{"formula": "trigonal Sn5C3Ge2", "sg": "P3m1", "case": "neutral tin-site vacancy (V_Sn) (site 5 of 5), 30-site supercell, all Δμ = 0 relative to the elemental phases", "xc": "MACE-MPA-0 (machine-learned potential)", "ΔE_f [eV]": -0.05}
{"formula": "rhombohedral barium zirconate (BaZrO3)", "sg": "R-3c", "case": "(11-20) face, d_slab = 5.9 Å", "expt.": "bulk BaZrO3 (perovskite, Pm-3m): band gap 5.0 eV (powder, optical spectroscopy)", "xc": "HISS", "calculated energy gap [eV]": 5.37}
{"formula": "rhombohedral SrNiCuSi", "sg": "R3m", "xc": "PBEsol", "second-order elastic constant C13 [GPa]": 26.68, "second-order elastic constant C33 [GPa]": 117.4, "second-order elastic constant C44 [GPa]": 16.46, "ν_H": 0.296, "polycrystalline longitudinal sound velocity [km/s]": 4.883, "transverse elastic wave velocity in the polycrystal [km/s]": 2.630}
{"formula": "monoclinic Sr2AuCu(1 0 0) slab", "sg": "P21/m", "case": "d_slab = 11.5 Å", "xc": "SOGGA", "calculated energy gap [eV]": 0.00}
{"formula": "rhombohedral ordered Hg0.2Zn0.8S0.4Te0.6(11-20) slab", "sg": "R3m", "case": "d_slab = 8.3 Å", "xc": "r2SCAN", "mean NN distance [angstrom]": 2.439, "z_max − z_min of the slab's atomic positions [angstrom]": 7.658, "shortest interatomic contact [angstrom]": 2.265}
{"formula": "Cs2ThI6", "case": "(111) film, about 14 Å thick (on the ordered crystal's own axes), with Br for the outermost I", "xc": "PBEsol", "electron affinity (EA) [eV]": 2.42}
{"formula": "HfIrGe", "sg": "Pnma", "case": "(100) surface, 6.5 Å film", "xc": "PET-OMAD-S (machine-learned potential)", "surface energy γ [J m-2]": 1.95}
{"formula": "tetragonal palladium(II) selenide (PdSe)", "sg": "P42/m", "xc": "OFR2", "remark": "doubtful: it includes the strain energy of another functional's geometry", "formation energy per atom [eV per atom]": -0.36}
{"formula": "tetragonal La2ZnIn(1 1 0) slab", "sg": "P4/mmm", "case": "d_slab = 8.0 Å", "xc": "r2SCAN", "vacuum work function [eV]": 3.19}
{"formula": "monoclinic Ba2Pt2Ga2SnPbGe2", "sg": "C2", "xc": "r2SCAN", "density [g/cm3]": 8.847, "mean NN distance [angstrom]": 2.734, "lattice constant a [angstrom]": 6.691, "length of lattice vector b [angstrom]": 10.63, "cell length c [angstrom]": 6.733, "lattice angle β of the conventional cell [degrees]": 90.67}
{"formula": "hexagonal Zr5FeSb3", "sg": "P63/mcm", "case": "bismuth substitutional on antimony (Bi_Sb), on 1 of 12 sublattice sites", "xc": "PBEsol", "lattice constant a [angstrom]": 8.560, "cell length c [angstrom]": 5.728, "average distance from the dopant site to its 13 nearest neighbors [angstrom]": 3.198, "relative change in volume per atom [%]": 0.450}
{"formula": "Co3Ga3Ge", "sg": "R-3m", "case": "neutral Ga-on-Co antisite, 28-atom cell", "xc": "r2SCAN", "average DOS within approximately ±0.4 eV of the Fermi level [states/eV per atom]": 0.428, "degree of spin polarisation around E_F [%]": -6.43, "net spin magnetization integrated over the cell [Bohr magnetons]": 6.972, "max. atomic spin moment m_s [Bohr magnetons]": 0.747}
{"formula": "triclinic H3CdSI3", "sg": "P1", "case": "2D slab, 1-layer slab", "xc": "GAM", "remark": "doubtful", "IP [eV]": 5.74}
{"formula": "orthorhombic ordered Sc0.5In0.25Al0.25N", "sg": "Cmmm", "case": "zinc substitutional on aluminum (Zn_Al), on 1 of 6 sublattice sites", "xc": "MACE-MPA-0 (machine-learned potential)", "substitutional energy [eV]": 2.66}
{"formula": "CsIF6", "sg": "R-3", "xc": "PBEsol", "Hill shear modulus [GPa]": 5.51, "Hill-averaged Young's modulus [GPa]": 13.65, "second-order elastic constant C11 [GPa]": 19.18, "second-order elastic constant C12 [GPa]": 4.32, "second-order elastic constant C13 [GPa]": 2.80}
{"formula": "4H-silicon carbide", "case": "nickel substitutional on silicon (Ni_Si) (site 2 of 2), on 1 of 16 sublattice sites", "xc": "r2SCAN", "substitutional energy [eV]": 4.20}
{"formula": "rhombohedral Li4BaAs2", "sg": "R-3m", "case": "tellurium substitutional on arsenic (Te_As), on 1 of 14 sublattice sites", "xc": "HSE06", "calculated widest DOS gap near the Fermi level E_F [eV]": 1.254, "calculated occupied-unoccupied gap [eV]": 0.000}
{"formula": "monoclinic LiScI4", "sg": "C2/m", "case": "2D slab, 2-layer", "xc": "HSE06+D3", "calculated energy gap [eV]": 2.62}
{"formula": "orthorhombic lithium sulfate (Li2SO4)", "sg": "Cmcm", "case": "nitrogen substitutional on oxygen (N_O) (2-fold site), on 1 of 24 sublattice sites", "xc": "PBEsol", "net spin magnetization integrated over the cell [Bohr magnetons]": 1, "max. atomic spin moment m_s [Bohr magnetons]": 0.472}
{"formula": "orthorhombic Pt5Zn2Al", "sg": "Pbam", "xc": "rev-vdW-DF2", "average DOS within approximately ±0.4 eV of the Fermi level [states/eV per atom]": 0.389}
{"formula": "orthorhombic CsH2I", "sg": "Pmmn", "xc": "LDA", "formation energy per atom [eV per atom]": -0.95}
{"formula": "YSc7N8", "sg": "Pmmm", "case": "Ti substituting for Sc (site 3 of 4), 1 in 14", "xc": "r2SCAN", "substitutional energy [eV]": 0.59}
{"formula": "tetragonal Rb4IrO4", "sg": "I4/m", "case": "neutral interstitial oxygen (O_i), supercell size: 36 atoms", "xc": "GW (G0W0 from r²SCAN)", "remark": "not the ground state", "calculated widest DOS gap near the Fermi level E_F [eV]": 2.489, "calculated occupied-unoccupied gap [eV]": 2.489}
{"formula": "CaAuIn2", "sg": "Cmcm", "case": "(001) surface, 11.3 Å film", "xc": "r2SCAN", "average DOS within approximately ±0.2 eV of the Fermi level [states/eV per atom]": 0.614}